Formula & Symmetry & Case & Theory & Electron affinity [eV] & expt. \\
\hline
(10$\bar{1}$0)-oriented hexagonal GaN surface & - & 11.2 Å thick film & HSE06@PBE & 3.88 & electron affinity 4.06 eV ((10-10) face, scanning tunnelling spectroscopy in vacuum) \\
(110)-oriented anatase TiO$_2$ surface & No. 141 & 6.7 Å thick film & DFT (PBEsol) & 4.35 & TiO2 (anatase, I41/amd): electron affinity 4.2 eV \\
(10$\bar{1}$0)-oriented Pb$_3$STe$_2$ surface & No. 164 & 15.6 Å thick film & DFT (PBEsol) & 4.07 & - \\
BiSbSeTe$_2$ & No. 12 & two-dimensional crystal, thickness of 3 layers & r2SCAN+rVV10 & 4.51 & - \\